Simulation summary

formula & symmetry & system & experiment & theory & remark & work function [eV] \\
\hline
WMoSi4 & C2/m & (100) surface, 15.7 Å film & - & PBE & - & 4.5 \\
ThRu$_{2}$Ge$_{2}$ & I4/mmm & (100) facet, 6.4 Å thick film & - & PBEsol & - & 4.2 \\
TaWN$_{2}$ & Imm2 & (100) facet, 4.4 Å thick film & - & r²SCAN & - & 4.2 \\
TaNb2N3 & R32 & (10-10) surface, 8.8 Å film & - & rev-vdW-DF2 & - & 4.4 \\
TiVSi$_{4}$ & Amm2 & (010) facet, 3.5 Å thick film & - & PBE & - & 4.6 \\
B20 CoSi & P213 & (001) surface, 13.2 Å film & CoSi (P213): work function 4.87 eV (polycrystal) & PBEsol & - & 4.6 \\
MnZn & Pm-3m & (110) surface, 4.2 Å film & - & PBEsol & - & 4.5 \\
Li$_{2}$ZnGe & F$\bar{4}$3m & (110) facet, 4.3 Å thick film & - & PBE & - & 3.1 \\
MgCuAs & P4/nmm & (001) facet, 6.2 Å thick film & - & rev-vdW-DF2 & - & 3.5 \\
Co$_{9}$Cu & Amm2 & (010) facet, 18.8 Å thick film & - & PBE & - & 4.5 \\
LaNi$_{2}$Si$_{2}$ & I4/mmm & (100) facet, 6.1 Å thick film & - & PBE & - & 3.7 \\
CsCl-type IrGa & Pm$\bar{3}$m & (110) facet, 4.3 Å thick film & - & HSEsol & - & 5.2 \\
γ-Nb4N3 & I4/mmm & (100) surface, 8.7 Å film & - & PBEsol & - & 3.2 \\
FeSi-type RhSn & - & (001) facet, 7.6 Å thick film & - & rSCAN & - & 4.5 \\
SnCuO$_{2}$ & - & 2D sheet & - & r²SCAN & doubtful & 5.1 \\
Pt2Si3 & P63/mmc & (0001) surface, 6.0 Å film & - & rev-vdW-DF2 & - & 4.4 \\
SnPb$_{2}$SiCGe$_{3}$ & Amm2 & (010) facet, 20.7 Å thick film & - & PBEsol & - & 4.4 \\
C49-titanium disilicide & - & (100) facet, 7.0 Å thick film & TiSi2 (Fddd): work function 4 eV & PBEsol & - & 4.3 \\
calcium hexaboride (CaB$_{6}$) & Pm$\bar{3}$m & (110) facet, 8.8 Å thick film & CaB6 (Pm-3m): work function 2.9 eV (effective Richardson value, thermionic emission) & MS2 & - & 5.1 \\
indium (In) & Fm$\bar{3}$m & (001) facet, 21.1 Å thick film & In (I4/mmm): work function 4.12 eV & PBE & - & 3.7 \\
chalcopyrite zinc tin antimonide & - & (110) facet, 6.6 Å thick film & - & PBE & - & 4.7 \\
TiPtSi & Pnma & (010) surface, 9.4 Å film & - & optB88-vdW & - & 4.6 \\
ThCu$_{2}$Ge$_{2}$ & I4/mmm & (100) facet, 6.2 Å thick film & - & r²SCAN & - & 4.2 \\
NbWCN & P3m1 & (11-20) surface, 5.8 Å film & - & r²SCAN & - & 4.3 \\